{"compound": "C₇H₇BrN₂O", "space_group": "No. 2", "observed": "volume = 10.96 Å³/atom (295 K, diffraction)", "method": "vdW-DF3-opt2", "mean atomic volume [A^3/atom]": 10.2}
{"compound": "Sn₄FeAl₂O", "space_group": "No. 164", "method": "PBEsol", "mean atomic volume [A^3/atom]": 18.9}
{"compound": "La4CuO7", "space_group": "C2/m", "system": "-0.8% uniaxial strain along [100]", "method": "MACE-MPA-0 (machine-learned potential)", "mean atomic volume [A^3/atom]": 15.4}
{"compound": "Y₃C₂", "space_group": "No. 166", "system": "at a pressure of 0.5 GPa", "method": "PET-OMAD-S (machine-learned potential)", "mean atomic volume [A^3/atom]": 20.4}
{"compound": "Ba₃W₂O₉", "space_group": "No. 166", "observed": "Ba3W2O9 (R-3c): volume = 14.80 Å³/atom (diffraction)", "method": "MACE-MPA-0+D3(BJ) (machine-learned potential)", "mean atomic volume [A^3/atom]": 14.6}
{"compound": "MnAl", "space_group": "Pm-3m", "system": "spins tetrahedral", "method": "LDA", "mean atomic volume [A^3/atom]": 12.0}
{"compound": "BaNiCl₆", "space_group": "No. 166", "system": "at a pressure of 2 GPa", "method": "PET-OMAD-S (machine-learned potential)", "mean atomic volume [A^3/atom]": 21.9}
{"compound": "RbPbI₃", "space_group": "No. 167", "method": "HSE06", "mean atomic volume [A^3/atom]": 48.5}